Computed values

At the DFT (PBEsol) level, RbNaIn<sub>2</sub>Si<sub>2</sub> in #99 shows a volume of 27.7 A^3/atom.
According to DFT (PBEsol), AlB<sub>5</sub>N<sub>6</sub> in #156 ((0001)-plane biaxial strain: +1.5%) has an energy relative to the unstrained structure of 7.505 meV atom⁻¹ and a mean in-plane stress (negative in compression) of 11.95 GPa.
At the DFT (PBEsol) level, TaWN in #129 shows a bulk resistivity at room temperature of 12.2 uOhm cm.
According to DSH, CaPdBi2O6 in R3 (on the lattice of SrPdBi2O6) has a calculated direct gap E<sub>g</sub>,dir of 3.138 eV.
At the DFT-LDA level, B33 NiTi ((001)-plane biaxial strain: -0.5%) shows a volume of 12.8 A^3/atom. As measured, unstrained NiTi (P21/m) has a volume of 13.64 Å³/atom (diffraction).
At the M06-HF level, Al<sub>5</sub>AsSb<sub>4</sub> in #82 (under 0.5 GPa pressure) shows a calculated direct gap E<sub>g</sub>,dir of 5.985 eV.
At the DFT (PBEsol) level, La<sub>2</sub>Co<sub>2</sub>RhNi in #12 shows an excess enthalpy over a mechanical mixture of R-3m La<sub>2</sub>Rh<sub>3</sub>Ni and R-3m La<sub>2</sub>Co<sub>3</sub>Ni of 0.190 meV atom⁻¹, a polycrystalline Poisson's ratio ν (Hill average) of 0.383, a polycrystalline longitudinal elastic wave velocity v<sub>l</sub> of 4.148 km s⁻¹, a speed of sound (shear waves, polycrystal) of 1.803 km s⁻¹ and a Θ<sub>D</sub> (elastic) of 239.9 K.
According to AM05, KHg<sub>2</sub>InSe<sub>4</sub> in #23 has an electron effective mass m* of 0.28 m_e.
According to MACE-MPA-0 (machine-learned potential), Ba<sub>3</sub>Hg<sub>2</sub>Cd<sub>2</sub>As<sub>4</sub> in #164 has a bulk modulus B<sub>0</sub> of 38 GPa.
According to BLYP, Ru<sub>2</sub>CoAl<sub>4</sub> in #166 (uniaxial strain ∥ [11-20]: -2%) has a calculated E<sub>g</sub> of 0.00 eV.
According to MACE-MPA-0 (machine-learned potential), Ag<sub>2</sub>ZnCd in #119 has a volume of 17.9 A^3/atom.
According to HSE06 hybrid DFT, LiRh2Sn in Fm-3m has a volume of 14.3 A^3/atom.